Simulation summary

germanium phosphide (R3m) by rVV10 (remark: without LO-TO splitting) -> maximum zone-center phonon frequency (no LO-TO splitting) 355 cm-1; vs measured: GeP (C2/m): highest zone-centre phonon 375 cm⁻¹ (single crystal, polarised Raman)
Mn₂Ti (I4/mmm) by PET-OMat-S (machine-learned potential) (remark: without LO-TO splitting) -> maximum zone-center phonon frequency (no LO-TO splitting) 319 cm-1